Simulation summary

formula; space group; system; functional; remark; result; measured
hexagonal AlZn; P-6m2, hexagonal; -; r2SCAN+D3(BJ); doubtful; mean Fermi velocity 15.30 10⁵ m/s; -
monoclinic Mn5Pt2Pd3; P2/m, monoclinic; -; GGA-PBEsol; -; computed band gap 0.00 eV; -
tetragonal WReO6; P4/mmm, tetragonal; under biaxial strain of -2.4% in the (001) plane; GGA-PBEsol; -; "density of states within about 0.2 eV of the Fermi level 0.162 states/eV per atom; energy relative to the unstrained cell 38.22 meV/atom; mean in-plane stress, positive in tension -19.42 GPa"; -
rhombohedral CaZrPd4Bi2; R-3m, rhombohedral; -; LAK; doubtful: it includes the strain energy of another functional's geometry; formation energy -0.46 eV/atom; -
rutile nickel difluoride; P42/mnm, tetragonal; under biaxial strain of -0.8% in the (001) plane; GGA-PBEsol; -; volume 10.8 Å³/atom; unstrained NiF2 (P42/mnm): volume 11.11 Å³/atom (diffraction)
CdMgZn2Se4; P-42m; +0.8% biaxial strain in the (110) plane; GGA-PBE; without LO-TO splitting; highest zone-center phonon frequency 280 cm-1; -
FeAsS; P21/c; +6.75% shear strain between [100] and [010]; PET-MAD-S 1.6 (machine-learned potential); -; "energy relative to the unstrained cell 24.28 meV/atom; shear stress 8.066 GPa"; -
orthorhombic GaAl2AsSb2; Imm2, orthorhombic; -; PBEsol+D3(BJ); doubtful; mean electron effective mass 0.15 m_e; -